Simulation summary

Within SevenNet-0 (machine-learned potential), NaKSeO4 (No. 82) is found to have a ΔEf of -1.39 eV/atom.
Within hybrid DFT (HSE06), BaPbSe2 (No. 166) is found to have a ΔEf of -1.43 eV/atom.
Within DFT-PBEsol, Mg5Sc3 (No. 139) is found to have a ΔEf of -0.03 eV/atom.
Experimentally, La2Te3 (I-43d) has a formation enthalpy of -187.5 kcal/mol (298 K). dilanthanum tritelluride (No. 167) was studied in r2SCAN+D3(BJ), where its ΔEf equals -1.77 eV/atom.
PbAg2S2 (No. 164) was studied in DFT (r2SCAN), where its ΔEf equals -0.32 eV/atom.
YRuSi (P4/nmm) was studied in DFT (LDA), where its ΔEf equals -0.86 eV/atom.
VRh2Pt (No. 40) was studied in DFT (r2SCAN), where its ΔEf equals -0.47 eV/atom.
Within DFT (r2SCAN), Mo2P3 (No. 187) is found to have a ΔEf of -0.61 eV/atom.
La3LuS6 (No. 156) was studied in r2SCAN+SOC, where its ΔEf equals -2.39 eV/atom.
La4Ir4NiPd (No. 12) was studied in r2SCAN-L (remark: doubtful: it includes the strain energy of another functional's geometry), where its ΔEf equals -0.72 eV/atom.
Experimentally, Pt2Si (I4/mmm) has a formation enthalpy of -190 kJ/mol (298.15 K, calorimetry). Within DFT-PBEsol, hexagonal diplatinum silicide is found to have a ΔEf of -0.67 eV/atom.
NaBeAs (No. 129) was studied in DFT (r2SCAN), where its ΔEf equals -0.52 eV/atom.